| crystal | space group | system | experiment | method | remark | theoretical E$_{g}$^dir [eV] |
|---|---|---|---|---|---|---|
| In2ScAlN4 | I-4 | - | - | DFT (r2SCAN) | - | 2.293 |
| Al$_{2}$PAs | R3m | -1% biaxial strain in the (0001) plane | - | r²SCAN+D3(BJ) | - | 2.584 |
| ZrGe3O8 | C222 | -2% biaxial strain in the (100) plane | - | HSE06@PBE | - | 4.434 |
| trigonal Cd6SeSTe4 | P3 | -1.2% uniaxial strain along [1-100] | - | DFT (LDA) | - | 0.264 |
| PtZnO$_{2}$ | P4/nmm | -0.75% biaxial strain in the (001) plane | - | HSE06@PBE | - | 2.243 |
| GaAl$_{4}$Sb$_{5}$ | R3m | - | Al0.8Ga0.2Sb (alloy, F-43m): band gap 1.49 eV (300 K, cast ingot, p-type 8.6e17 to 2.8e18 cm-3, optical) | DFT (LDA) | - | 0.729 |
| FeSi-type RuSi | P213 | - | band gap 0.26 eV (electrical transport) | WC | - | 0.324 |
| boron phosphide | - | isolated sheet | - | DFT (PBE) | - | 0.886 |
| 2H-tin disulfide | - | -1% uniaxial strain along [11-20] | unstrained SnS2 (P-3m1): smallest direct gap 2.88 eV (optical measurement) | HSE06@PBE | - | 2.673 |
| NaCl-type strontium telluride | - | - | smallest direct gap 3.6 eV (optical spectroscopy) | GW (G0W0 from PBE) | - | 3.589 |
| SnCdSSe | - | isolated sheet, -0.8% biaxial strain in its plane | - | PW91 | - | 0.598 |
| B-tantalum pentoxide | C2/c | - | Ta2O5 (Amm2): band gap 4.0 eV (powder, diffuse reflectance) | optB88-vdW | - | 3.367 |
| Rb$_{4}$TiSe$_{4}$ | P$\bar{4}$3m | - | - | DFT (PBE) | - | 2.293 |
| Bi$_{3}$SbSe$_{3}$Te$_{3}$ | - | isolated sheet | - | WC | - | 0.799 |
| Al$_{2}$BN$_{3}$ | P3m1 | - | - | PW91 | - | 4.633 |
| PbSiC$_{2}$ | P3m1 | - | - | PBE+D3(BJ) | - | 0.393 |
| 2H-molybdenum ditelluride | - | - | smallest direct gap 1.06 eV (spectroscopic ellipsometry) | HSE06@PBE | - | 1.528 |
| WMoS$_{3}$Te | P3m1 | +3% biaxial strain in the (0001) plane, other dimensions held | - | PBE0@PBE | doubtful: the step to a band edge, which was taken from another method's bands, may not hold here | 2.009 |
| GaAl$_{2}$PAs$_{2}$ | P3m1 | -3.6% biaxial strain in the (0001) plane | - | hybrid DFT (HSE06) | - | 2.484 |
| high quartz (silica) | - | +1% uniaxial strain along [11-20], other dimensions held | unstrained SiO2 (P42/mnm): optical gap 8.75 eV (single crystal, 290 K, optical absorption threshold) | DFT (PBEsol) | - | 5.689 |
| Sr$_{2}$ZrSnO$_{6}$ | P4/mmm | - | - | AM05 | - | 2.579 |
| WMo$_{3}$SeTe$_{7}$ | P3m1 | -1.5% biaxial strain in the (0001) plane | - | optB88-vdW | - | 0.911 |
| cotunnite-type CaH2 | Pnma | - | - | DFT (PBE) | - | 3.744 |
| PZT 50/50 | R3m | -1% biaxial strain in the (0001) plane | - | HSE03 | - | 4.047 |